Calculated properties

According to PET-OMAD-S (machine-learned potential), InAlO₃ (P6₃/mmc) (under biaxial strain of -1.5% in the (0001) plane) has an average volume per atom of 10.7 Å^3/atom.
At the DFT-PBE level, HfZrSe4 (Pmmn) shows a calculated electronic band gap of 0.28 eV.
According to PET-OMat-S (machine-learned potential), ZrSiC₂ (R3m) has a heat of formation of 0.03 eV atom⁻¹.
According to DFT-r2SCAN, SnSi₃C₂Ge₂ (Pmm2) (under biaxial strain of +3% in the (001) plane) has an average volume per atom of 17.2 Å^3/atom.
According to DFT (LDA), ZnPbS₂ (Pmmn) has a wavenumber of the lowest-lying optical phonon at the Brillouin zone centre (negative if imaginary) of -149.7 cm-1.
At the PET-OMat-S (machine-learned potential) level, TaSiC₂ (P3m1) shows an average volume per atom of 12.4 Å^3/atom.
At the PET-MAD-S 1.6 (machine-learned potential) level, HfZrAs₂P₂ (Pm) (uniaxial strain ε = +2.4% along [100]) shows an average volume per atom of 18.1 Å^3/atom.
According to SevenNet-l3i5 (machine-learned potential), Ga₅AlN₅Sb (Cm) has a heat of formation of -0.24 eV atom⁻¹.
At the DFT-PBEsol level, NaLiNb₂O₆ (R3) (at 2 GPa) shows an average volume per atom of 11.1 Å^3/atom.
According to DFT-PBEsol, a freestanding sheet of AlN has a mean 2D Young's modulus of 111.5 N/m.
At the PBE+U level, Gd₂Os₂GaB₂ (C2/c) shows a heat of formation of -0.47 eV atom⁻¹.
According to PET-MAD-S 1.6 (machine-learned potential), Al₂NP (R3m) has an arithmetic mean of the Voigt and Reuss shear moduli of 68.59 GPa, a VRH Young's modulus of 173.2 GPa, an elastic stiffness constant C11 of 207.1 GPa, an elastic stiffness constant C12 of 60.41 GPa, an elastic stiffness constant C13 of 70.66 GPa and an elastic stiffness constant C33 of 293.7 GPa.
According to DFT (LDA), ordered Si₀.₅Ge₀.₂₅Sn₀.₂₅ (R3m) (uniaxial strain ε = +2.4% along [1-100]) has a wavenumber of the lowest-lying optical phonon at the Brillouin zone centre (negative if imaginary) of 60.25 cm-1.
According to MACE-MPA-0 (machine-learned potential), SnNbGe₂ (P-4m2) has an elastic stiffness constant C44 of 4.68 GPa.
At the rev-vdW-DF2 level, LiPd₂Mg (Fm-3m) shows an average volume per atom of 14.8 Å^3/atom.
According to DFT-PBE, FePtNi (P3m1) (-1.5% biaxial strain in the (0001) plane, other dimensions held) has a DOS near EF (about ±0.2 eV) of 0.840 states/eV per atom, an avg. Fermi velocity vF of 4.135 10⁵ m/s, a spin polarization near the Fermi level of -57.41 %, a maximum local spin moment of 2.783 μ_B, an elastic strain energy of 9.584 meV atom⁻¹ and a mean in-plane normal stress in the tension-positive convention of -8.138 GPa.
According to DFT-PBE, cinnabar-type CdTe (under biaxial strain of +0.75% in the (0001) plane) has an elastic strain energy of 0.464 meV atom⁻¹ and a mean in-plane normal stress in the tension-positive convention of 0.307 GPa.
According to DFT-PBE, Ni (Fd-3m) has an average volume per atom of 11.5 Å^3/atom. Experiment gives Ni (Fm-3m) a volume of 10.94 Å³/atom (diffraction).
According to DFT-PBE, Ga3B2P3Sb2 (R3m) (at 8 GPa) has a unit-cell edge length a of 3.687 angstrom, a c-axis lattice parameter of 46.68 angstrom, a calculated density of 5.142 g/cm^3, a mean nearest-neighbour (NN) spacing of 2.210 angstrom, a shortest Sb nearest-neighbour distance of 2.249 angstrom and a maximum first-shell Sb–neighbour separation r_max of 2.571 angstrom.
According to DFT-PBE, BaMnGe (P4/nmm) has an average volume per atom of 29.6 Å^3/atom. In experiments on it, the volume is 26.93 Å³/atom (diffraction).
According to DFT-PBE, Si4GeC3 (P-43m) has a unit-cell edge length a of 4.696 angstrom, a calculated density of 3.543 g/cm^3, a mean nearest-neighbour (NN) spacing of 2.009 angstrom, a shortest Ge nearest-neighbour distance of 2.224 angstrom and a maximum first-shell Ge–neighbour separation r_max of 2.224 angstrom.
According to DFT-PBEsol, Ge₂Si₃C₃Sn₂ (R3m) has an average volume per atom of 16.6 Å^3/atom.
According to MACE-MPA-0 (machine-learned potential), Fe₂HfSi₂ (Pbcm) (under biaxial strain of -4.5% in the (100) plane) has an elastic strain energy of 73.32 meV atom⁻¹ and a mean in-plane normal stress in the tension-positive convention of -22.58 GPa.
At the MACE-MPA-0 (machine-learned potential) level, CdHgAsI (R3m) shows an average volume per atom of 35.0 Å^3/atom.